Calculated properties

Formula; Space group; Functional; Volume per atom [A^3/atom]; experiment
SiS2; P6322; HSE06; 28.0; SiS2 (I-42d): volume 21.34 Å³/atom (diffraction)